DFT results

According to r2SCAN+U, NiSb2Si2O10 in P21/c has a volume per atom of 12.0 Å^3/atom. At the HSE level, BFO in Pmn2_1, #31 shows a theoretical lowest direct bandgap of 11.15 eV. At the r²SCAN level, rock-salt EuTe shows a modulus of rigidity (G) of 25.3 GPa and a Young's modulus (Y) of 61 GPa. At the HSE level, AgC4LiMg in P2/c, #13 shows a theoretical lowest direct bandgap of 3.62 eV. At the r²SCAN level, BCoMn in P4/mbm, #127 shows a modulus of rigidity (G) of 132 GPa and a Young's modulus (Y) of 328 GPa. At the GGA-PBEsol level, Si in P2/m, #10 shows a volume per atom of 22.3 Å^3/atom. In experiments on Si (Fd-3m), the volume is 20.02 Å³/atom (diffraction). According to r²SCAN, Al2Ba5Pb in I4/mcm, #140 (no spin) has a crystallographic density D_x of 4.53 g/cm^3, a cohesive energy (E_coh) of 2.88 eV per atom and a N(E_F) of 1.507 per eV per atom. At the r2SCAN+rVV10 level, LiO3 in Imm2, #44 shows a crystallographic density D_x of 2.41 g/cm^3, a formation energy ΔE_cp relative to the most competing phases of 105 meV/atom and a cohesive energy (E_coh) of 3.25 eV per atom. According to r²SCAN, Al5Eu2Lu4 in I4/mmm, #139 has a magnetic moment of 1.35 Bohr magnetons per atom. At the r²SCAN level, SrGe in Cmcm shows a crystallographic density D_x of 4.62 g/cm^3, a cohesive energy (E_coh) of 3.54 eV per atom and a N(E_F) of 0.368 per eV per atom. According to r2SCAN+U+rVV10, Fe2ReCl10 in C2/m has a crystallographic density D_x of 3.53 g/cm^3. According to r²SCAN, IrLi6O6 in R-3, #148 has a crystallographic density D_x of 4.55 g/cm^3, a formation energy ΔE_cp relative to the most competing phases of -10 meV/atom and a cohesive energy (E_coh) of 4.35 eV per atom.